DFT results

PET-OMat-S (machine-learned potential) gives indium gallium nitride (InGa5N6) (P3m1) (-1.5% biaxial strain in the (0001) plane) an E(ε) − E(0) of 6.361 meV per atom and a ⟨σ∥⟩ (tension positive) of -5.663 GPa.
r2SCAN meta-GGA gives Hf2SnGeO8 (P2) (remark: doubtful) a hole conductivity effective mass (directional harmonic mean) of 3.425 m_e.
GGA-PBEsol predicts that tetragonal tungstic oxide (P4/nmm) (+1.5% biaxial strain in the (001) plane) has a mean atomic volume of 14 Å³ per atom. In experiments on unstrained WO3 (P4/nmm), the volume is 13.83 Å³/atom (diffraction).
r2SCAN meta-GGA predicts that a sheet of TiMoS4 has a work function of 6.3 eV.
GGA-PBEsol gives silver bismuth oxide (Ag3BiO3) (R3c) a theoretical band gap of 1.6 eV.
WC predicts that Mg3Na2P2S (P4/mmm) has a D(E) averaged from about 0.2 eV below to about 0.2 eV above EF of 0.192 states/eV per atom.
GGA-PBE gives H3AlO3 (P212121) (-2% biaxial strain in the (001) plane) a mean atomic volume of 7 Å³ per atom. Measurements on unstrained H3AlO3 (P21/c) find a volume of 7.39 Å³/atom (diffraction).
PBE0@PBE predicts that a two-dimensional crystal of zirconium tin platinum selenide (ZrSn2PtSe8) (+1.5% biaxial strain in its plane) has a valence band maximum below the vacuum level of 6.7 eV.